Computed values

[HSE06] TiO2(B) [C2/m]: calculated E_g^dir = 4.60 eV [measured: TiO2 (anatase, I41/amd): smallest direct gap 3.98 eV (experiment quoted from earlier work)]
[r²SCAN+rVV10] Cu2MgO4 [P-1]: atomic volume = 10.8 Å³/atom
[r2SCAN] GaN: GaN with 1 In, 2 N and 1 Si added, and 2 Ga removed, in charge state +1, structure f5cd1e: energy referenced to the starting point = -0.51 eV
[r²SCAN+rVV10] HfSnO4 [Cmmm]: density = 8.15 g/cm^3, formation energy with respect to competing phases = 33 meV atom⁻¹, E_coh = 6.47 eV per atom
[r2SCAN] ZrPd2 [I4/mmm]: enthalpy of formation = -0.79 eV per atom
[r²SCAN] 10^20.1 cm⁻³ Be-doped GaSb from growth at 700 °C and anion share 0.83 (remark: in holes, at the solubility limit): log₁₀(doping limit/cm⁻³) = 20.60
[the study of a defect in DD-RSH-CAM (on r²SCAN+rVV10's structures)] Be3BN3 [P63], interstitial H atom (H_i): H_i donor transition level below the CBM, calculated with DD-RSH-CAM = 2.25 eV, DD-RSH-CAM acceptor transition level of the defect relative to the valence band maximum = 3.89 eV, depth of the deepest CTL from the closest band edge (DD-RSH-CAM functional) = 2.25 eV
[r2SCAN] Sc2ZrNbN4 [P4/mmm], interstitial H atom (H_i): binding energy of a single interstitial H atom = -1.73 eV, lattice volume expansion due to a single hydrogen interstitial = 3.5 Å3, H-induced change in net cell magnetic moment (one atom added) = 0.00 μ_B
[HSE06] SnS2 [P63/mmc]: calculated band gap = 2.25 eV [measured: SnS2 (2H, P-3m1): band gap 2.2 eV (indirect)]
[r2SCAN] La3CuSiS7 [P63]: density = 4.48 g/cm^3, formation energy with respect to competing phases = -57 meV atom⁻¹, E_coh = 5.32 eV per atom
[r²SCAN+rVV10] CuAlTe2 [I-42d]: density = 5.31 g/cm^3, E_coh = 3.62 eV per atom [measured: density 5.5 g/cm³ (chalcopyrite)]
[PBE] CsCu2S2 [I4/mmm], (001) facet: surface formation energy = 0.22 J/m2
[HSE06+D3] CdBeSiTe4 [I-4]: enthalpy of formation = -0.23 eV per atom
[r²SCAN+rVV10] cubic TaC: bulk modulus of elasticity = 346 GPa, shear modulus G = 236 GPa, Young modulus = 576 GPa [measured: bulk modulus 344 GPa (room-temperature experiment of Brown et al. 1966), shear modulus 220 GPa (B1, 300 K), Young's modulus 560 GPa]
[r²SCAN+rVV10] tetragonal PtS: calculated band gap = 0.81 eV [measured: optical gap 0.8 eV (298 K)]
[r²SCAN+rVV10] KLa3P2Te2 [R-3m]: enthalpy of formation = -1.75 eV per atom
[HSE06] Ca3LaBi3 [R3c]: calculated band gap = 0.42 eV
[r2SCAN] chalcopyrite BeSiN2 [I-42d]: shear modulus G = 188 GPa, Young modulus = 447 GPa
[PBEsol] Si: the Si(001) surface with 2 B, 1 P and 2 H added, and 2 Si removed, structure 03a628: energy referenced to the starting point = -2.19 eV
[PBEsol] CdTe: CdTe with 1 In and 1 P added, and 1 Cd and 2 Te removed, in charge state −2, structure a5870c: energy referenced to the starting point = 0.26 eV
[r²SCAN+rVV10] ZrNF [P-421m], (001) facet: ionization potential (semilocal DFT) = 8.10 eV, semilocal electron affinity χ = E_vac − E_C = 5.70 eV
[HSE (33% exact exchange) defect energies in mass action] GaP grown at 1000 °C with anion share 0.8, incorporating 24% GaAs and 10^19 zinc atoms per cm³: log10 of the p-type carrier density in 1/cm³ = 18.98, log₁₀ of the solute saturation concentration in cm⁻³ = 19.48, thermodynamic supersaturation = -0.237 eV
[r²SCAN] Mo(100)|MgO|MnO|MnO at −2% strain: electronic work function φ = 2.34 eV, ordering energy = 77.3 meV, thin-film stress = 1.79 N/m, work of separation per unit area = 2.40 J/m2
[r²SCAN+rVV10] HoInCl6 [F222]: density = 3.64 g/cm^3, formation energy with respect to competing phases = 13 meV atom⁻¹